With r²SCAN, we obtain for InGa3P2Sb2 [Pm, No. 6] (-4.5% uniaxial strain along [100], other dimensions held) a density of states within about 0.2 eV of the Fermi energy of 0.035 states/eV per atom, an elastic strain energy of 23.11 meV/atom and a σ_uniaxial (tensile > 0) of -6.706 GPa.

Calculations on InGa4P4Sb [R3m, No. 160] with PET-MAD-S 1.6 (machine-learned potential) yield a lowest zone-center optical phonon frequency (negative if imaginary) of 37.39 1/cm, a directionally averaged lattice thermal conductivity κ_L at room temperature of 18.45 W/m·K, a κ_lat ⊥ c at room temperature of 22.25 W/m·K, a lattice contribution to the c-axis thermal conductivity at room temperature of 10.86 W/m·K and an isotropic average of the lattice thermal conductivity tensor at room temperature in the absence of isotopic disorder of 18.86 W/m·K.

Calculations on HfTeH2 [R-3m, No. 166] with rVV10 yield a C44 of 8.94 GPa and a ν_VRH of 0.278.

With GGA-PBEsol, we obtain for LiScTe2 [R-3m] a CBM effective mass of 0.46 m0.

With LDA, we obtain for Li2H4O2BrI [Pmm2, No. 25] a lowest zone-center optical phonon frequency (negative if imaginary) of 49.41 1/cm, an orientationally averaged electronic relative permittivity ε_r,∞ of 3.410 and an orientationally averaged refractive index in the long-wavelength limit of 1.847.

Calculations on CrB-type CaSi (-3% uniaxial strain along [100]) with BEEF-vdW yield a lowest zone-center optical phonon frequency (negative if imaginary) of 153.0 1/cm.

Calculations on BaCO3 [R3m, No. 160] with WC yield a volume of 14.7 Å3/atom. In the lab, BaCO3 (Pnma) shows a volume of 15.22 Å³/atom (diffraction).

With HSE06, we obtain for VZnGa2 [P4/mmm] a C13 of 59.04 GPa, a C33 of 192.1 GPa, a C44 of 57.58 GPa, a max. atomic spin moment m_s of 1.814 μ_B, a ν_VRH of 0.235 and a polycrystalline longitudinal sound velocity of 4.988 km/s.